DFT results

We ran r²SCAN+rVV10 on PtFe intermetallic (space group P4/mmm, no. 123) and found that its DOS within ~0.2 eV of E_F is 0.660 states/eV per atom, its spin polarization near E_F is -47.34 % and its highest spin magnetic moment among all atomic sites is 3.011 Bohr magnetons. Experiment gives PtFe (CuAuI type, P4/mmm) an ordered moment of 2.8 μB (for Fe, 300 K, ordered, moment parallel to c, neutron diffraction).
We ran HSEsol on Mg4ZrN4 (magnesium zirconium nitride) (space group P-43m, no. 215) and found that its calculated band gap is 3.6 eV.
When MnSi (manganese silicide) (space group P6_3/mmc, no. 194) (initial structure: wurtzite) is calculated with r²SCAN (remark: doubtful: it includes the strain energy of another functional's geometry), the enthalpy of formation is 0.3 eV atom⁻¹. Experiment gives MnSi (P213) a formation enthalpy of -60.2 kJ/mol.
We ran PET-OMat-S (machine-learned potential) on RuNiCu2 intermetallic (space group P4/mmm, no. 123) and found that its Hill shear modulus is 52.70 GPa, its VRH Young's modulus is 142.9 GPa, its elastic modulus C11 is 205.7 GPa, its elastic modulus C12 is 160.3 GPa, its elastic modulus C13 is 147.0 GPa and its elastic modulus C33 is 181.1 GPa.
We ran GGA-PBEsol on Pb2Cs2Cl3IBr2 (space group Pmm2, no. 25) and found that its a is 5.576 Å, its b-axis lattice constant is 6.085 Å, its lattice parameter c is 11.59 Å, its mass density is 4.533 g/cm^3, its nearest-neighbor distance averaged over all atoms is 3.060 Å and its min. Pb–1NN distance is 2.796 Å.
We ran LDA on Mo3Ni2Al4 intermetallic (space group C222, no. 21) and found that its DOS within ~0.2 eV of E_F is 0.774 states/eV per atom.
When SnSiO4 (space group F-43m, no. 216) is calculated with SevenNet-0 (machine-learned potential), the Hill shear modulus is 23.74 GPa, the VRH Young's modulus is 66.09 GPa, the elastic modulus C11 is 118.5 GPa, the elastic modulus C12 is 93.65 GPa, the elastic modulus C44 is 36.56 GPa and the Poisson's ratio from the Hill-averaged bulk and shear moduli is 0.392.
We ran optB88-vdW on hexagonal MoP (-1.2% biaxial strain parallel to (0001)) (remark: without LO-TO splitting) and found that its highest Γ-point phonon frequency is 398 1/cm. Experiment gives unstrained MoP (P-6m2) a highest zone-centre phonon of 409 cm⁻¹ (single crystal, Raman at room temperature).
When a nanosheet of C (biaxial strain ε_∥ = -2.4%) is calculated with GGA-PBEsol (remark: without LO-TO splitting), the highest Γ-point phonon frequency is 1725 1/cm.
When anti-NiAs-type NbN (starting from the P63/mmc structure) is calculated with WC (remark: doubtful: it includes the strain energy of another functional's geometry), the enthalpy of formation is -1.5 eV atom⁻¹. Experimentally, NbN (hexagonal) has a formation enthalpy of -55.9 kcal/mol (298 K).
We ran SevenNet-0+D3(BJ) (machine-learned potential) on HfTi3O8 (hafnium titanium oxide) (space group P-4m2, no. 115) (+1% biaxial strain parallel to (100)) and found that its atomic volume is 12 Å³/atom.
When ZnMgNBr (space group R3m, no. 160) (external pressure of 1.5 GPa) is calculated with RPBE+D3, the atomic volume is 15 Å³/atom.
When PtSeTe (space group P3m1) (+2.4% uniaxial strain along [11-20]) is calculated with PW91, the atomic volume is 23 Å³/atom.
We ran PET-OMat-S (machine-learned potential) on HfFePdSi2 (space group I-4m2) (remark: without LO-TO splitting) and found that its highest Γ-point phonon frequency is 520 1/cm.
When Ti2ZrSSe5 (space group P3m1, no. 156) is calculated with PBE+D3(BJ), the DOS within ~0.2 eV of E_F is 0.236 states/eV per atom.
When WCs4TeO6 (space group P3, no. 143) is calculated with LDA (remark: doubtful), the electron effective mass is 3.57 m_e.
We ran GGA-PBE on CrKP2O7 (space group C2, no. 5) (lattice parameters set to KCrAs2O7 values) (remark: doubtful) and found that its electron effective mass is 2.72 m_e.
When a sheet of WPtS2Se2 is calculated with r²SCAN, the WF is 5.2 eV.
We ran HSE06@PBE on YInGaN3 (yttrium indium gallium nitride) (space group Imm2, no. 44) (lattice parameters set to YInAlN3 values) and found that its calculated band gap is 1.8 eV.
When MgGePAs (space group R3m) is calculated with GGA-PBE, the calculated band gap is 0.0 eV.
When Fe3NiP4 (iron nickel phosphide) (space group Pm, no. 6) (+3% [100] uniaxial strain) is calculated with revTPSS, the DOS within ~0.2 eV of E_F is 0.424 states/eV per atom, the E_strained − E_unstrained is 11.29 meV per atom and the uniaxial stress σ (positive in tension) is 10.44 GPa.
We ran GGA-PBE on CuBa2TeO6 (space group I4/m, no. 87) (lattice parameters set to Sr2CuTeO6 values) and found that its magnetic moment per atom is 0.1 μB/atom.
When Ge5Si (space group P3m1, no. 156) is calculated with GGA-PBE, the atomic volume is 23 Å³/atom.
When cubic perovskite RuBaO3 (space group Pm-3m, no. 221) is calculated with GGA-PBE, the DOS within ~0.2 eV of E_F is 0.459 states/eV per atom, the spin polarization near E_F is -5.13 % and the highest spin magnetic moment among all atomic sites is 1.096 Bohr magnetons.
When MgCd2Se3 (space group P21) is calculated with AM05, the calculated band gap is 1.2 eV.
We ran HSE on Pb3F5I (space group Cmc2_1, no. 36) (external pressure of 1.5 GPa) and found that its calculated smallest valence-to-conduction band gap at the same k-point is 4.646 eV.
When Sc2AsN (space group Cm, no. 8) (lattice parameters set to Ga2AsN values) is calculated with GGA-PBE, the calculated band gap is 0.6 eV.
We ran LDA on a nanosheet of PbI2 (lead iodide) and found that its direction-averaged hole mass m_h (harmonic mean) is 0.996 m_e and its mean 2D Young's modulus is 14.26 N/m.
We ran rVV10 on VZrS2Te2 (space group P-6m2) and found that its DOS within ~0.2 eV of E_F is 0.898 states/eV per atom, its spin polarization near E_F is -30.62 % and its highest spin magnetic moment among all atomic sites is 0.691 Bohr magnetons.
When VSn2NbSe8 (space group P2/m) is calculated with PBE+D3(BJ), the Se-site bond length averaged over the 3 nearest neighbours is 2.639 Å.
We ran GGA-PBE on Mo10Ge3Si3 (space group Fmm2, no. 42) (-2.4% [100] uniaxial strain) and found that its DOS within ~0.4 eV of E_F is 0.620 states/eV per atom, its E_strained − E_unstrained is 8.524 meV per atom and its uniaxial stress σ (positive in tension) is -7.823 GPa.
When MgZnO2 (magnesium zinc oxide) (space group R-3m, no. 166) (-1.2% biaxial strain parallel to (0001)) is calculated with rigid-ion Morse (force field), the E_strained − E_unstrained is 3.185 meV per atom and the average of the two in-plane principal stresses (tension taken as positive) is -4.674 GPa.